Crystal	Symmetry	observed	Theory	ΔEf [eV atom⁻¹]
Zr3Si2	P4/mbm, tetragonal	formation enthalpy = -385 kJ/mol (298 K)	revTPSS	-1.0
Tutton salt Rb2Cu(SO4)2·6H2O	-	-	r²SCAN+U+rVV10	-1.4
Fe7Ni5	P4/mmm, tetragonal	-	r²SCAN	-0.1
hcp Fe	-	-	r²SCAN	0.2
Li2AgF3	P-3m1, trigonal	-	r²SCAN+rVV10	-2.5
Cu4MnSe4	R-3m, rhombohedral	-	r²SCAN	-0.3
MoAlGe	Fdd2, orthorhombic	-	r²SCAN	-0.3
InAsO3	Pnma	-	r²SCAN	-1.5
delafossite CuFeO2	R-3m, rhombohedral	formation enthalpy = -512.9 kJ/mol, or -1.329 eV/atom (298 K, Kubaschewski's thermochemical tables)	r²SCAN+U+rVV10	-1.3
YCu2O4	C2/c, monoclinic	-	r²SCAN+U	-1.9
YZr2N3	I4/mmm, tetragonal	-	r²SCAN	-1.9
AgCuCdSiS4	Pc, monoclinic	-	HSE06+D3	-0.6
Na2Ca3Al2F14	I213	-	r²SCAN	-3.9
μ-Nb6Fe7	R-3m	-	r²SCAN	0.0
YMnGe	Pnma, orthorhombic	-	r²SCAN	-0.7
NiTi2O5	Cmcm, orthorhombic	-	r²SCAN	-2.8
Ba3Lu2O6	I4/mmm, tetragonal	-	r²SCAN	-3.3
TaAu4	I4/mmm, tetragonal	-	GGA-PBEsol	-0.1
SrO2	Immm, orthorhombic	SrO2 (I4/mmm): formation enthalpy = -153.6 kcal/mol, or -2.22 eV/atom (298 K)	r²SCAN	-2.1
V4Mo3Al	P4/mmm	-	r²SCAN	-0.2
Na8As2Te	R-3m	-	r²SCAN	-0.7
HfNi2B2	C2/c, monoclinic	-	r²SCAN	-0.6
GeV3O9	P-1, triclinic	-	r²SCAN+U	-2.2
AsTeSe2	P1, triclinic	-	r²SCAN	-0.1